[r²SCAN] Ni2B (Fddd, No. 70): computed VBM–CBM gap = 0.0 eV [lab value: Ni2B (I4/mcm): band gap = 0 eV (metallic, no gap)]
[r²SCAN] UPt7Ag2 (C2/m): computed VBM–CBM gap = 0.0 eV
[r²SCAN] Sm2TiO5 (Pnma) (remark: 4f levels left out): computed VBM–CBM gap = 3.9 eV [lab value: Sm2TiO5 (Pnma): optical gap = 4.7 eV (film, 298 K, oxidised Sm/TiO2 bilayer on quartz, Tauc plot)]
[HSE06] Cu3Mg2In3Si4S16 (P-4, No. 81): computed VBM–CBM gap = 2.8 eV
[r²SCAN+rVV10] Ra2PO2N2H (Cmc21): computed VBM–CBM gap = 3.0 eV
[HSE06] Ca2LaPI4 (P3m1): computed VBM–CBM gap = 2.7 eV
[HSE06] CrTi2O5 (Cmcm): computed VBM–CBM gap = 1.2 eV
[HSE06] AgCrSe2 (R3m, No. 160): computed VBM–CBM gap = 0.9 eV [lab value: band gap = 0.5 eV (ordered layered phase, single crystal, optical conductivity from reflectivity)]
[r²SCAN+U] NiAlBO4 (Pnma): computed VBM–CBM gap = 4.3 eV
[HSE06] Li2Sr2IF5 (P4/nmm, No. 129): computed VBM–CBM gap = 5.2 eV
[HSE06+D3] Sr19In2Sn19O40 (C2, No. 5): computed VBM–CBM gap = 0.7 eV
[HSE06] Li2Si4O9 (Pmc2_1, No. 26): computed VBM–CBM gap = 7.2 eV
[r²SCANh] Sr2SnGe3(PO4)6 (P-1, No. 2): computed VBM–CBM gap = 5.5 eV
[HSE06] RbB4CN3 (Pmma, No. 51): computed VBM–CBM gap = 2.0 eV
[HSE06] RuReSiO8 (C222_1, No. 20): computed VBM–CBM gap = 2.2 eV
[HSE06] ZnGaIO6 (P321): computed VBM–CBM gap = 3.5 eV